First-principles data

HfTi3Si4 (Pmmm), +4.5% biaxial strain in the (001) plane by LDA => DOS within ~0.2 eV of EF 0.626 states/eV per atom
HfZr4C2N3 (Cm, No. 8), -2.4% equibiaxial strain in (001) by GGA-PBE => longest C–X distance (X = first-shell neighbor) 2.334 Å, εzz (z normal to the (001) plane) 1.335 %
BiIn3O6 (R3), +2% uniaxial strain along [11-20] by GGA-PBE => E(ε) − E(0) 2.444 meV atom⁻¹, uniaxial stress (tension positive) 2.927 GPa
RuAl2Co (Fm-3m, No. 225), at p = 20 GPa by GGA-PBEsol => mean atomic volume 11.3 Å³/atom
TaV2CN2 (Amm2, No. 38) by r²SCAN => cell parameter a 2.728 Å, b-axis lattice constant 8.550 Å, c-axis length 4.918 Å, crystallographic density Dx 9.349 g/cm3, average nearest-neighbor distance 2.122 Å, minimum distance from Ta to its nearest neighbors 2.168 Å
ordered Ge0.25Si0.75O2 (Cmmm, No. 65), +1.5% equibiaxial strain in (001) by PET-MAD-S 1.6 (machine-learned potential) => mean atomic volume 8.3 Å³/atom
hexagonal InN, -2.25% equibiaxial strain in (11-20) by MACE-MPA-0 (machine-learned potential) => mean atomic volume 15.8 Å³/atom; vs lab value: unstrained InN (P63mc): volume = 15.39 Å³/atom (diffraction)
Co3ZnF8 (P2/m, No. 10), uniaxially strained by +3% along [010], zero transverse strain by GGA-PBE => net magnetic moment μ 0.75 μ_B/atom
WMoCo3Ru3 (P-6m2), at 5 GPa by GGA-PBEsol => DOS within ~0.2 eV of EF 0.803 states/eV per atom
MoRu2Pt2Al4 (P3m1, No. 156) by r²SCAN => calculated E_gap 0.00 eV
Ir4GeSi3 (R3) by SCAN (remark: doubtful: it includes the strain energy of another functional's geometry) => E_f -0.49 eV per atom
ordered Al0.25Ga0.75N (P3m1, No. 156), uniaxially strained by -0.75% along [11-20] by PET-OMAD-S (machine-learned potential) => mean atomic volume 11.1 Å³/atom
TiSi (Cmmm, No. 65), at p = 5 GPa by GGA-PBEsol => mean atomic volume 13.6 Å³/atom
ordered GaP0.6As0.4 (Cm, No. 8) by GGA-PBEsol (remark: doubtful) => electron band mass 0.08 mₑ
PbSnTe2 (P4/mmm, No. 123), uniaxially strained by +1.5% along [100], zero transverse strain by GGA-PBEsol => average nearest-neighbor distance 3.185 Å, minimum distance from Sn to its nearest neighbors 3.185 Å, longest Sn–X distance (X = first-shell neighbor) 3.209 Å
La2TiInO6 (P4/mmm, No. 123) by GGA-PBEsol => crystallographic density Dx 6.847 g/cm3, average nearest-neighbor distance 2.132 Å, cell parameter a 4.039 Å, c-axis length 7.976 Å, average distance from the In site to its 6 nearest neighbors 2.048 Å
cubic antiperovskite Ca3SnO, biaxially strained by +1.5% in the (001) plane, cell otherwise fixed by GGA-PBEsol => minimum optical phonon frequency ω_min at the Γ point (imaginary modes negative) 109.4 cm⁻¹
FePdPt2 (P4/mmm) by GGA-PBEsol (remark: not the ground state) => crystallographic density Dx 16.14 g/cm3, average nearest-neighbor distance 2.717 Å, cell parameter a 3.852 Å, c-axis length 3.832 Å, average distance from the Pt site to its 12 nearest neighbors 2.719 Å
In9Ga3Se6TeS5 (P31m, No. 157), -1% equibiaxial strain in (0001) by PBE+D3(BJ) => directionally averaged hole effective mass (harmonic mean) 0.247 mₑ, E(ε) − E(0) 1.630 meV atom⁻¹, mean biaxial stress (tension positive) -0.905 GPa
GeBiGaSe4 (I-4m2) by LDA => DOS within ~0.2 eV of EF 0.312 states/eV per atom
Ti2WSi2Ge4 (C2, No. 5), uniaxially strained by +0.8% along [010] by LDA => DOS within ~0.2 eV of EF 0.310 states/eV per atom
MoO3 (Pna21), +1.5% shear strain between [001] and [010] by RPBE => electron band mass 0.44 mₑ
ordered AlP0.5As0.5 (R3m, No. 160), -2.4% equibiaxial strain in (11-20) by GGA-PBEsol => minimum optical phonon frequency ω_min at the Γ point (imaginary modes negative) 76.96 cm⁻¹, ε∞ (isotropic average) 8.862
LiAlHf2O6 (P4/mmm, No. 123) by MACE-MPA-0 (machine-learned potential) => E_f -2.51 eV per atom